DFT results

monoclinic Sn2GeSiO8 (#5) | MACE-MPA-0 (machine-learned potential) | volume: 18.2 Å³/atom
trigonal SnSi2C3 (#156) | rVV10 | volume: 13.2 Å³/atom
cubic palladium telluride PdTe2 (#205) | MACE-MPA-0 (machine-learned potential) | volume: 25.0 Å³/atom; vs observed: PdTe2 (P-3m1): volume 23.90 Å³/atom (113 K, diffraction)
alpha-Ti (#194) | RPBE | volume: 17.9 Å³/atom; vs observed: volume 17.66 Å³/atom (diffraction)